Compound  Space group  Case  Method  Result  measured
Nb-Mo-Al compound Nb$_2$MoAl$_{12}$  Cm, monoclinic  [010] axis strained uniaxially by -0.5%  r2SCAN meta-GGA  volume per atom 16.4 A^3/atom  -
BaSbO$_3$  C2/m, monoclinic  uniaxially strained by +2.25% along [001], zero transverse strain  HSE06 hybrid DFT  computed minimum direct band gap 2.687 eV; E$_{strain}$ 5.038 meV atom⁻¹; tension-positive uniaxial stress 4.853 GPa  unstrained BaSbO3 (breathing-distorted cubic perovskite, Fm-3m): smallest direct gap 2.54 eV (powder, 300 K, diffuse reflectance spectroscopy)
Cu-Ni compound CuNi  Pmma, orthorhombic  -  DFT (PBEsol)  density 9.398 g/cc; mean NN distance 2.460 angstrom; a 4.070 angstrom; lattice constant b 2.468 angstrom; unit cell dimension c 4.301 angstrom; mean bond length between the Ni site and its 12 nearest neighbours 2.480 angstrom  -
cobalt silicide Co$_7$Si  Fm-3m, cubic  -  optB86b-vdW  net magnetization 1.18 μB/atom  -
CuHg2GaS4  Ama2  -  HSE06 hybrid DFT  computed bandgap 0.86 eV  -
InGaAl5Sb7  R3m  -  PET-OMAD-S (machine-learned potential)  compression modulus 49 GPa  -
potassium cyanide (KCN)  Cc, monoclinic  under an applied pressure of 1.5 GPa  DFT (PBEsol)  a 7.078 angstrom; density 1.772 g/cc; mean NN distance 1.703 angstrom; shortest N nearest-neighbour distance 1.176 angstrom; maximum distance from N to its first-shell neighbors 1.176 angstrom; dilatation ΔV/V -7.973 %  KCN (Fm-3m) at ambient pressure: density 1.553 g/cm³
ZrCd2  I41/amd  -  r2SCAN meta-GGA  density 8.197 g/cc; mean NN distance 3.089 angstrom; a 4.372 angstrom; unit cell dimension c 26.80 angstrom; mean bond length between the Cd site and its 12 nearest neighbours 3.115 angstrom  -